DFT results

Ga₃In₂As₄Sb (R3m, No. 160) | DFT-PBEsol | average volume per atom 26.1 Å3/atom
Mg₂SiTe₄ (I-42m, No. 121) | WC | average volume per atom 33.1 Å3/atom
Ti-Al compound Ti₅Al₁₁ (P4mm, No. 99), +2.4% uniaxial strain along [110] | MACE-MPA-0 (machine-learned potential) | average volume per atom 15.9 Å3/atom
Co-Cu compound Co₅Cu₇ (Cmmm, No. 65) | EAM (force field) | average volume per atom 11.5 Å3/atom
NaGaS₂ (sodium gallium sulfide) (I-42d, No. 122) | DFT-r2SCAN | average volume per atom 22.9 Å3/atom
HfV4C5 (R-3m) | SevenNet-l3i5 (machine-learned potential) | average volume per atom 9.7 Å3/atom
NaAuSe₂ (sodium gold selenide) (C2/m, No. 12) | DFT-r2SCAN | average volume per atom 26.0 Å3/atom; vs expt.: NaAuSe2 (P21/c): volume = 23.74 Å³/atom (diffraction)
Mg₂SiGeO₆ (P1, No. 1) | rigid-ion Morse (force field) (remark: doubtful: it relaxed to a cell whose proportions differ from the given one's by over 8%) | average volume per atom 10.5 Å3/atom
Ba2IrRuIn4 (Amm2) | DFT-PBEsol | average volume per atom 25.2 Å3/atom
Ag5PdAl (P1), at 12 GPa | MACE-MPA-0 (machine-learned potential) | average volume per atom 15.5 Å3/atom
V2PdSi2 (P4/mbm), -1.5% biaxial strain in the (001) plane | DFT-PBEsol | average volume per atom 13.1 Å3/atom
Ti₃Pt₂NiSi₃ (titanium platinum nickel silicide) (P3m1, No. 156), -1% uniaxial strain along [11-20] | DFT-r2SCAN | average volume per atom 15.9 Å3/atom
HfTa₂Se₄ (hafnium tantalum selenide) (C2/m, No. 12) | DFT-r2SCAN | average volume per atom 20.7 Å3/atom
LiFeF₆ (lithium iron fluoride) (R-3, No. 148) | DFT-r2SCAN | average volume per atom 12.4 Å3/atom
SnGe₃Si₁₀ (R3m, No. 160) | DFT-r2SCAN | average volume per atom 21.5 Å3/atom
AlGeTe3 (P-31m) | rev-vdW-DF2 | average volume per atom 29.9 Å3/atom